DFT results

Nb₄Ru (I4/m) by PET-MAD-S 1.6 (machine-learned potential) → volume 17.1 Å3/atom
Hf₃Se₂ (I4/mmm), at the lattice parameters of Hf₃Te₂ by DFT (r2SCAN) → calculated energy band gap 0.00 eV
C15 NbCr₂ by hybrid DFT (HSE06) → volume 13.5 Å3/atom; vs experimental value: volume 14.13 Å³/atom (diffraction)
CaCu2SiTe4 (I-42m) by hybrid DFT (HSE06) → softest optical mode frequency at q = 0 (negative if unstable) 29.91 cm-1
Cu₂Al₂S₂TeSe (P1) by DFT (r2SCAN) → volume 21.2 Å3/atom
KNaLiVS₄ (I4̄) by SevenNet-l3i5 (machine-learned potential) → arithmetic mean of the Voigt and Reuss shear moduli 8.42 GPa, Young's modulus (Voigt–Reuss–Hill average) 22.27 GPa, elastic modulus C11 42.09 GPa, elastic modulus C12 18.26 GPa, elastic modulus C13 16.10 GPa, elastic modulus C33 19.57 GPa
AgGaTe2 (I-42d), +1.5% biaxial strain in the (110) plane by hybrid DFT (HSE06) → calculated energy band gap 1.14 eV; vs experimental value: unstrained AgGaTe2 (chalcopyrite, I-42d): band gap 1.35 eV
BaHgS₂ (R3̄m) by DFT (PBEsol) → formation energy per atom -1.13 eV per atom
MgCd₃F₈ (Immm) by WC (remark: doubtful: it includes the strain energy of another functional's geometry) → formation energy per atom -2.46 eV per atom
YTi₂Ge₂ (I4/mmm) by DFT (r2SCAN) (remark: doubtful) → Drude plasma energy ħω_p along the c axis 4.258 eV
Al₅P₄As (I4̄m2) by DFT (PBEsol) → transverse sound velocity v_t of the polycrystalline aggregate 4.095 km/s, θ_D from elastic constants 492.5 K
CsKAuBi (Ama2) by r²SCAN+D3(BJ) → static relative permittivity 12.4
W₃Mo₅ (Im3̄m) by r²SCAN+SOC (remark: doubtful: it includes the strain energy of another functional's geometry) → formation energy per atom 0.00 eV per atom
In₂Ga₂PSb₃ (Cm), under 6 GPa pressure by r²SCAN+D3(BJ) → volume 26.6 Å3/atom
Cs₂CdSe₂ (Ibam) by LC-ωPBE+SOC → calculated energy band gap 7.40 eV
Ag₂InGaTeSe₃ (P1) by r²SCAN-L → alloy formation enthalpy from the C2 parent compounds Ag₂In₂TeSe₃ and Ag₂Ga₂TeSe₃ 1.017 meV per atom